LDA predicts that TiMoS3Se (P3m1, #156) (-1% [11-20] uniaxial strain) has a cell volume per atom of 17.9 Å^3/atom.
r2SCAN gives NbWO4 (Cm, #8) an electronic density of states near the Fermi level (within about 0.2 eV) of 0.326 states/eV per atom.
GW (G0W0@LDA) predicts that ZrSiO4 (zirconium(IV) silicate) (F-43m, #216) has a calculated lowest direct bandgap of 7.281 eV.
PBEsol predicts that Ba3Zr3In2N2 (P-4m2, #115) has a density ρ of 6.466 g cm⁻³, an avg. NN distance r_NN of 2.579 Å, a cell parameter a of 4.870 Å, a c of 10.21 Å and a mean bond length between the Ba site and its 2 nearest neighbours of 2.694 Å.
PET-OMAD-S+D3(BJ) (machine-learned potential) predicts that α-disodium disulfide ((0001) biaxial strain, ε = +2.4%) has a cell volume per atom of 21.6 Å^3/atom. Experiment gives unstrained NaS (R-3m) a volume of 26.23 Å³/atom (diffraction).
LDA gives GeSi2O6 (C222, #21) ((001) biaxial strain, ε = -0.5%) a strain energy per atom of 0.322 meV atom⁻¹ and a half-trace of the in-plane stress tensor (compression negative) of -0.559 GPa.
PBEsol gives pyrite-type cadmium peroxide a density ρ of 6.390 g cm⁻³, an avg. NN distance r_NN of 1.761 Å, a cell parameter a of 5.315 Å and a d_avg (O site to first-shell neighbours) of 1.487 Å. When it is measured, a = 5.313 Å (cubic).
PBEsol gives Ca2Ge (Pnma) (-0.5% biaxial strain in the (001) plane) a strain energy per atom of 0.346 meV atom⁻¹ and a half-trace of the in-plane stress tensor (compression negative) of -0.325 GPa.